How well do first-principles methods describe α-WO3 (P4/nmm)?

Lattice constant c
- calculated, HSE: 3.957 Å
- calculated, GGA-PBEsol: 3.914 Å
- calculated, r²SCAN: 3.968 Å
- calculated, GGA-PBE: 3.994 Å
- calculated, DFT-LDA: 3.872 Å
- experiment: 3.915 Å (tetragonal, above 700 °C)
- experiment: 3.935 Å (diffraction)

Volume
- calculated, DFT-LDA: 13.61 Å³/atom
- calculated, GGA-PBEsol: 13.94 Å³/atom
- calculated, GAM: 14.65 Å³/atom
- calculated, GGA-PBE: 14.34 Å³/atom
- calculated, r²SCAN: 13.95 Å³/atom
- calculated, HSEsol: 13.58 Å³/atom
- calculated, r²SCAN0: 13.67 Å³/atom
- calculated, PET-OMAD-S (machine-learned potential): 13.91 Å³/atom
- calculated, RPBE: 14.74 Å³/atom
- calculated, HSE: 13.88 Å³/atom
- calculated, PET-MAD-S 1.6 (machine-learned potential): 13.89 Å³/atom
- calculated, r²SCAN+rVV10: 13.84 Å³/atom
- calculated, SevenNet-0 (machine-learned potential): 14.45 Å³/atom
- calculated, LAK: 14.18 Å³/atom
- experiment: 13.83 Å³/atom (diffraction)

Lattice constant a
- calculated, HSE: 5.28 Å
- calculated, r²SCAN: 5.327 Å
- calculated, GGA-PBE: 5.361 Å
- calculated, GGA-PBEsol: 5.338 Å
- calculated, DFT-LDA: 5.305 Å
- experiment: 5.25 Å (α (tetragonal), phase stable 720 to 900 C)
- experiment: 5.303 Å (diffraction)